First-principles data

| compound | space group | system | method | remark | result | experiment |
|---|---|---|---|---|---|---|
| C18H22Al2O4Se2 | #2 | - | DD-r²SCANH | - | theoretical lowest direct bandgap 6.769 eV | - |
| IrMo | #51 | - | DFT-PBEsol | - | E_form -0.32 eV atom⁻¹ | - |
| CuNbO3 | P21/c | - | DFT (r2SCAN) | - | a-axis lattice constant 5.641 Å; lattice parameter b 5.126 Å; c 7.689 Å; mass density 6.134 g/cm3; mean distance to the closest neighbouring atom 1.920 Å; angle between the a and c axes of the conventional cell 95.33 deg | - |
| fluorite-type Sn2Pt | - | +0.75% biaxial strain in the (111) plane | PET-OMat-S (machine-learned potential) | - | volume per atom 23.4 Å^3/atom | unstrained Sn2Pt (Fm-3m): volume 22.25 Å³/atom (diffraction) |
| HfRb2ClBr5 | #107 | - | WC | - | E_form -1.82 eV atom⁻¹ | - |
| GaCr4 | #87 | - | DFT (LDA) | - | density of electronic states g(E) within roughly 0.2 eV on either side of the Fermi level 0.715 states/eV per atom | - |
| AlPtTi | #194 | - | DFT-PBEsol | - | volume per atom 15.0 Å^3/atom | - |
| Pb3Sb2O8 | #12 | +3% biaxial strain in the (001) plane | HLE17 | - | theoretical lowest direct bandgap 2.521 eV | - |
| Zn2Ba2Ge | #15 | - | PET-OMAD-S (machine-learned potential) | doubtful: it relaxed to a cell whose proportions differ from the given one's by over 8%; without LO-TO splitting | ω_max(Γ) 166 1/cm | - |
| VAgO3 | #12 | - | DFT-PBEsol | - | volume per atom 14.2 Å^3/atom | VAgO3 (C2/c): volume 14.08 Å³/atom (diffraction) |
| černýite (SnCdCu2S4) | - | +0.5% uniaxial strain along [110] | hybrid DFT (HSE06) | - | a-axis lattice constant 5.632 Å; c 10.88 Å; mass density 4.683 g/cm3; mean distance to the closest neighbouring atom 2.379 Å; d_min(Sn–first shell) 2.416 Å; largest Sn–ligand distance in the first coordination shell 2.417 Å | unstrained SnCdCu2S4 (I-42m): a = 5.586, c = 10.83 Å (298 K); unstrained SnCdCu2S4 (tetragonal, I-42m): density 4.766 g/cm³ (X-ray density) |
| Mg6SiGe3 | Immm | - | SevenNet-l3i5 (machine-learned potential) | - | Hill-averaged shear modulus GH 12.68 GPa; isotropic Young's modulus in the Voigt–Reuss–Hill (VRH) scheme 35.17 GPa; highest phonon frequency at q = 0 for the cell used in the calculation 353.0 1/cm; ΔE relative to the Amm2 configuration -6.316 meV per atom; Poisson's ratio νH in the Hill approximation 0.387; polycrystalline longitudinal elastic wave velocity vl 4.582 km/s | - |